DFT results

Pb8Se7Te (space group C2/m) (under biaxial strain of -2% in the (100) plane) was studied in MACE-MPA-0 (machine-learned potential), where its cell volume per atom equals 30.3 Å³/atom.
Y3ScIn4Ga4N12 (space group P3m1) (on the lattice of Y3ScIn4Al4N12) was studied in PBEsol, where its calculated VBM–CBM gap equals 1.42 eV.
Ni4SiGe3 (space group I4mm) was studied in LDA (remark: doubtful: it includes the strain energy of another functional's geometry), where its formation energy from the elements equals -0.30 eV atom⁻¹.
Within PBE, Cs3NiGa4 (space group Pmmn) is found to have a cell length a of 7.425 angstrom, a cell parameter along the b axis of 13.84 angstrom and a lattice parameter c of 6.043 angstrom.
Within r2SCAN+rVV10, NbSnSe2Te2 (space group P2/m) is found to have a mean density of states in a window of roughly ±0.2 eV centred on EF of 0.367 states/eV per atom.
Ag7In3 (space group P3m1) (-1.5% biaxial strain in the (0001) plane) was studied in r2SCAN+rVV10, where its mean density of states in a window of roughly ±0.2 eV centred on EF equals 0.307 states/eV per atom.
Within r2SCAN, V2AlO4 (space group Imma) is found to have a cell length a of 5.763 angstrom, a cell parameter along the b axis of 5.774 angstrom, a lattice parameter c of 8.647 angstrom, a volumetric mass density of 4.452 g/cm3 and a nearest-neighbor distance averaged over all atoms of 1.940 angstrom.
Within HSEsol, a 2D sheet of W2S3Se is found to have a calculated minimum direct band gap of 2.352 eV.
cubic AlAs (under biaxial strain of +0.5% in the (001) plane) was studied in PBEsol, where its calculated VBM–CBM gap equals 1.30 eV. Measurements on unstrained AlAs (zincblende, F-43m) find a band gap of 2.15 eV (298 K).
Y3PbC (space group Pm-3m) was studied in r2SCAN, where its cell volume per atom equals 23.6 Å³/atom.
Within PBE, Gd2CuO4 (space group I4/mmm) (uniaxial strain ε = -1.5% along [001]) is found to have a cell length a of 3.920 angstrom, a lattice parameter c of 11.79 angstrom, a volumetric mass density of 8.099 g/cm3, a nearest-neighbor distance averaged over all atoms of 2.145 angstrom, a shortest bond length from Cu to its first coordination sphere of 1.960 angstrom and a distance from copper to the furthest atom in its first coordination sphere of 1.960 angstrom. Experimentally, unstrained Gd2CuO4 (I4/mmm) has a = 3.89, c = 11.8 Å (diffraction).
Within PBE, PtPdSi2 (space group Pmc21) is found to have a cell volume per atom of 15.4 Å³/atom.
Within PBEsol, BaCaTi2O6 (space group I-42m) (under biaxial strain of +1.2% in the (100) plane) is found to have a cell volume per atom of 12.1 Å³/atom.
Within PBEsol, cubic spinel CuCr2O4 is found to have a formation energy from the elements of -1.67 eV atom⁻¹. Measurements on CuCr2O4 (I41/amd) find a formation enthalpy of -1293 kJ/mol (298 K).
ScNbO4 (space group P-4m2) (lattice fixed to that of YNbO4) was studied in r2SCAN (remark: doubtful), where its harmonic average of the effective mass of holes over crystal directions equals 1.776 m₀.
Within Vashishta (force field), orthorhombic tridymite (SiO2) (space group C2221) (+1.5% biaxial strain in the (001) plane, other dimensions held) is found to have an energy difference ΔE with respect to the unstrained lattice of 1.329 meV per atom and an average in-plane normal stress (+ tensile, − compressive) of 0.946 GPa.
Within PBEsol, Hf2Ta (space group P3m1) (lattice fixed to that of Ti2Ta) is found to have a calculated VBM–CBM gap of 0.00 eV.
AlBN2 (space group P3m1) (under biaxial strain of +1% in the (0001) plane) was studied in HSE06@PBE, where its calculated minimum direct band gap equals 6.384 eV.
Pb5HgS3Te3 (space group P3m1) was studied in MS2 (remark: doubtful: the gap is so narrow that the bands may be inverted), where its harmonic average of the effective mass of holes over crystal directions equals 0.704 m₀.
Within PET-MAD-S 1.6 (machine-learned potential), GeSi3O8 (space group C2) (uniaxial strain ε = -1.5% along [010]) is found to have an energy difference ΔE with respect to the unstrained lattice of 0.472 meV per atom and a stress along the uniaxial loading direction (positive for tension) of -0.708 GPa.
Within PBEsol, a sheet of Mo3SSe3Te2 (-0.5% biaxial strain in its plane) (remark: doubtful) is found to have an EA of 3.82 eV.
Within r2SCAN, Cd5SeTe4 (space group I4/mmm) (3 GPa) is found to have a cell length a of 4.179 angstrom, a lattice parameter c of 29.71 angstrom, a volumetric mass density of 7.372 g/cm3, a nearest-neighbor distance averaged over all atoms of 2.893 angstrom, a shortest bond length from Se to its first coordination sphere of 2.789 angstrom and a distance from selenium to the furthest atom in its first coordination sphere of 2.955 angstrom.
Within MACE-MPA-0+D3(BJ) (machine-learned potential), AgCuAl2Se4 (space group I-4) is found to have a formation energy from the elements of -0.58 eV atom⁻¹.
Within PBEsol, YCl3 (space group P63/m) is found to have a volumetric mass density of 3.521 g/cm3, a nearest-neighbor distance averaged over all atoms of 2.750 angstrom, a cell length a of 7.335 angstrom, a lattice parameter c of 3.952 angstrom and a mean bond length between the Y site and its 9 nearest neighbours of 2.805 angstrom. In experiments on YCl3 (C2/m), the density is 2.67 g/cm³.